Calculated properties

## orthorhombic MgV$_2$O$_5$ (Cmcm, No. 63)
r2SCAN+U results
bulk modulus K: 111 GPa

## orthorhombic Yb$_2$MgMnCo$_4$Ni (Imma, No. 74)
DFT-r2SCAN results
computed bandgap: 0.0 eV

## triclinic Cr$_2$TiO$_5$ (P-1, No. 2)
r2SCAN+U results
modulus of rigidity (G): 101 GPa
Young's modulus: 260 GPa

## triclinic La$_7$Sc$_8$ThO$_{24}$ (P-1, No. 2)
DFT-r2SCAN results
formation energy from the elements: -3.8 eV atom⁻¹

## monoclinic LuPaO$_4$ (C2/m, No. 12), He at an interstitial site (He$_{\mathrm{i}}$)
DFT-r2SCAN results
binding energy of a single interstitial He atom: -0.94 eV
lattice volume expansion due to a single helium interstitial: 2.0 Å³
change in total magnetization of the cell upon insertion of one He atom: 0.00 μ_B

## Ag3V4O12 (C2/m)
DFT-r2SCAN results
calculated density: 4.88 g/cm³
cohesive energy: 5.12 eV atom⁻¹

## Zn2Al2Se5 (P21)
DFT-r2SCAN results
computed bandgap: 2.7 eV

## orthorhombic Rb$_2$NaVSe$_4$ (Fddd, No. 70)
r2SCAN+rVV10 results
formation energy from the elements: -1.2 eV atom⁻¹

## Ag8Al6RhHfF32 (P-1)
DFT-r2SCAN results
calculated density: 5.25 g/cm³
decomposition energy (negative if stable): 64 meV atom⁻¹
cohesive energy: 4.57 eV atom⁻¹

## cubic Bi$_2$O$_3$ (I2$_1$3, No. 199), (111) surface plane
DFT-r2SCAN results
remark: perhaps lowered by a distortion
surface energy per unit area: 0.4 J/m²

## orthorhombic YCu$_6$Al$_6$ (Immm, No. 71), (001) surface plane
DFT-r2SCAN results
remark: on the Al side of (001), with the saddle 0.12 eV below the gas
ΔE‡_diss from NH$_3$(g) (r²SCAN): 0.00 eV

## monoclinic In$_2$Ti$_3$O$_7$ (P2$_1$/m, No. 11), (100) surface plane
r2SCAN+rVV10 results
valence band maximum below the vacuum level: 4.5 eV

## monoclinic HfTe$_3$ (P2$_1$/m, No. 11), (102) surface plane
vdW-DF-cx results
remark: perhaps lowered by a distortion
surface energy per unit area: 0.4 J/m²

## LaNiAl (P-62m)
DFT-r2SCAN results
bulk modulus K: 77 GPa

## rhombohedral K$_2$NaY$_5$Bi$_4$Se$_2$ (R-3m, No. 166)
r2SCAN+rVV10 results
computed bandgap: 0.0 eV

## monoclinic BaSrCdMoO$_6$ (P2$_1$, No. 4), (001) surface plane, against: GaAs
band alignment (HSE06, as a correction to r2SCAN+rVV10) results
remark: from the mean of two faces 2.3 eV apart; about 1.6 eV more on a face of like energy
hole barrier height Φ$_h$ from GaAs (HSE06, most stable facet): 0.61 eV

## monoclinic NaMgZnAlTe$_4$ (Pc, No. 7)
DFT-r2SCAN results
formation energy from the elements: -0.8 eV atom⁻¹

## Cd2InGaGe2N6 (Pna21)
DFT-r2SCAN results
magnetic moment: 0.0 μB per atom

## hexagonal CaAgP (P6$_3$/mmc, No. 194), (10-11) surface plane
RPBE results
remark: relaxed again to a volume 9% larger than its try's
E$_{ad}$ of N using RPBE: 0.93 eV

## tetragonal CuZn$_2$AlSe$_4$ (I-42m, No. 121)
DFT-HSE06 results
computed bandgap: 2.2 eV

## hexagonal PtIn (P6/mmm, No. 191)
DFT-r2SCAN results
modulus of rigidity (G): 63 GPa
Young's modulus: 164 GPa

## monoclinic In$_2$CrMo$_5$S$_6$ (Pm, No. 6)
r2SCAN+rVV10 results
calculated density: 5.75 g/cm³
cohesive energy: 4.68 eV atom⁻¹

## rhombohedral CaEu$_2$Ag$_2$ (R-3, No. 148)
DFT-r2SCAN results
maximum on-site magnetic moment: 6.96 μ_B
magnetization: 1.15 T
magnitude of the spin polarization at the Fermi level: 43 %
magnetic energy difference ΔE = E$_{other}$ − E$_{FM}$ (lowest-energy other order): 4 meV per magnetic atom

## monoclinic MoO$_3$ (P2$_1$, No. 4)
DFT-HSE06 results
computed smallest direct gap: 3.29 eV
experimental value: MoO3 (orthorhombic alpha-MoO3, Pnma): smallest direct gap = 3.2 eV (nanostructure, diffuse reflectance spectroscopy)